hcp Re: theory against experiment

Band gap. Calculations give 0.00 eV with HSE06, 0.00 eV with PBEsol, 0.00 eV with WC, 0.00 eV with LDA, 0.00 eV with PBE, 0.00 eV with optB88-vdW, 0.00 eV with PW91, 0.00 eV with rVV10, 0.00 eV with LDA+SOC, 0.00 eV with PBE+SOC, 0.00 eV with revTPSS, 0.00 eV with r2SCAN+SOC, 0.00 eV with revPBE and 0.00 eV with r2SCAN. In the lab it is 0 eV (a metal, no gap).

Lattice constant c. Calculations give 4.436 Å with r2SCAN0, 4.487 Å with BEEF-vdW, 4.444 Å with HSE06, 4.443 Å with PBEsol, 4.481 Å with PBE, 4.443 Å with revPBE+D3, 4.417 Å with LDA, 4.466 Å with r2SCAN, 4.574 Å with vdW-DF2, 4.526 Å with rVV10, 4.455 Å with r2SCAN+D4, 4.445 Å with PBE0, 4.455 Å with PBE+D3 and 4.531 Å with BLYP. Measurements give 4.46 Å (hexagonal), 4.458 Å (293 K) and 4.45 Å.

C11. Calculations give 747 GPa with PBE0, 656.5 GPa with PBEsol, 597 GPa with RPBE, 649 GPa with vdW-DF-cx, 600 GPa with optB88-vdW, 708 GPa with HSE06, 663 GPa with revPBE+D3, 648 GPa with PBE+D3, 653 GPa with r2SCAN, 698 GPa with r2SCANh, 632 GPa with vdW-DF3-opt2, 615 GPa with PBE, 676 GPa with LDA and 752 GPa with HSE06+D3. Experiment gives 618.2 GPa (hexagonal, single crystal, 298 K), 616 GPa (hexagonal, single crystal, 298 K) and 612.6 GPa (single crystal, 298 K, adiabatic).